Heusler GaNi2Zr in No. 225 by GGA-PBEsol => volume 14 Å³/atom; vs lab value: volume = 14.21 Å³/atom (diffraction)
AlF6K2 in No. 164 by LDA => volume 12 Å³/atom
MgO6Sr5 in No. 12, +2% biaxial strain in the (100) plane by GGA-PBEsol => volume 16 Å³/atom
Zr2PdH2 in I4/mmm by HISS (remark: doubtful: it relaxed to a cell whose proportions differ from the given one's by over 8%) => volume 13 Å³/atom
GeO6SnTi in No. 149 by LAK => volume 11 Å³/atom
In2PbSn in No. 22 by HSE => volume 28 Å³/atom
AgAu2Mg3Pd6 in No. 12 by PET-OMAD-S (machine-learned potential) => volume 15 Å³/atom
LuScB2O6 in R-3, +1% uniaxial strain along [0001] by r²SCAN => volume 11 Å³/atom